Simulation summary

With r2SCAN+SOC, we obtain for Pd2In3 (P-3m1) (+2.4% uniaxial strain along [0001]) a volume per atom of 20.1 A^3/atom. Calculations on tetragonal ordered Ge$_{0.125}$Si$_{0.875}$ (I$\bar{4}$2m, tetragonal) with MS2 yield a volume per atom of 20.3 A^3/atom. Calculations on layered perovskite distrontium titanate with r2SCAN meta-GGA yield a volume per atom of 13.7 A^3/atom. Measurements on it find a volume of 13.58 Å³/atom (diffraction). Calculations on orthorhombic PtPdSr$_2$Ge$_6$ (Amm2, orthorhombic) with r2SCAN meta-GGA yield a volume per atom of 20.6 A^3/atom. With MACE-MPA-0 (machine-learned potential), we obtain for rhombohedral ZnPdY$_2$O$_6$ (R$\bar{3}$, rhombohedral) a volume per atom of 12.3 A^3/atom. With PET-MAD-S 1.6 (machine-learned potential), we obtain for orthorhombic ordered Ga$_{0.5}$Al$_{0.5}$N (Pmmn, orthorhombic) (under 2 GPa) a volume per atom of 8.7 A^3/atom. With DFT (PBEsol), we obtain for hexagonal PtHfGe (P$\bar{6}$2m, hexagonal) a volume per atom of 16.6 A^3/atom. With r2SCAN meta-GGA, we obtain for orthorhombic AuK$_3$O$_2$ (Ibam, orthorhombic) a volume per atom of 20.4 A^3/atom. Calculations on tetragonal ordered RuGa$_{0.5}$Al$_{0.5}$ (P4/mmm, tetragonal) with r2SCAN meta-GGA yield a volume per atom of 13.4 A^3/atom. Calculations on TiVC (Cm) with LAK yield a volume per atom of 12.2 A^3/atom. Calculations on tetragonal IrRhSrGe$_2$ (I$\bar{4}$m2, tetragonal) with r2SCAN meta-GGA yield a volume per atom of 19.1 A^3/atom. With HSE06 hybrid DFT, we obtain for Sr3Ti2ZrO9 (P-3m1) a volume per atom of 12.6 A^3/atom. Calculations on cubic NiScAs (F$\bar{4}$3m, cubic) (-1% (001) biaxial strain) with DFT-LDA yield a volume per atom of 15.2 A^3/atom. Calculations on rhombohedral Al$_2$NP (R3m, rhombohedral) (-1.5% (0001) biaxial strain) with N12 yield a volume per atom of 14.0 A^3/atom. Calculations on In3Al2NP4 (Imm2) with SevenNet-l3i5 (machine-learned potential) yield a volume per atom of 21.4 A^3/atom. Calculations on monoclinic Zn$_3$AgKS$_4$ (Cm, monoclinic) with HSE06 hybrid DFT yield a volume per atom of 22.0 A^3/atom. Calculations on monoclinic In$_4$BAs$_3$Sb$_2$ (Cm, monoclinic) with HSEsol+SOC yield a volume per atom of 26.4 A^3/atom. Calculations on rhombohedral ordered In$_{0.375}$Ga$_{0.625}$Sb (R3m, rhombohedral) with r2SCAN meta-GGA yield a volume per atom of 31.2 A^3/atom. With optB86b-vdW, we obtain for orthorhombic NbCrC$_2$ (Pmm2, orthorhombic) a volume per atom of 10.0 A^3/atom. With MACE-MPA-0 (machine-learned potential), we obtain for monoclinic Sn$_2$BaTl$_2$Te$_4$ (C2/m, monoclinic) a volume per atom of 38.2 A^3/atom. Calculations on tetragonal lanthanum orthotantalate (I4$_1$/a, tetragonal) with SevenNet-l3i5+D3(BJ) (machine-learned potential) yield a volume per atom of 14.1 A^3/atom. Experimentally, LaTaO4 (Cmc21) has a volume of 13.72 Å³/atom (diffraction). With MACE-MPA-0 (machine-learned potential), we obtain for hexagonal Al$_5$Mo (P$\bar{6}$2m, hexagonal) a volume per atom of 15.3 A^3/atom. As measured, Al5Mo (R-3c) has a volume of 15.47 Å³/atom (diffraction). Calculations on cubic GaAgFr$_2$F$_6$ (Fm$\bar{3}$m, cubic) (+1.5% (111) biaxial strain) with DFT (PBEsol) yield a volume per atom of 17.6 A^3/atom. With rigid-ion Morse (force field), we obtain for orthorhombic ordered Mg$_{0.5}$Zn$_{0.5}$O (Cmmm, orthorhombic) (-0.75% (001) biaxial strain) a volume per atom of 12.3 A^3/atom.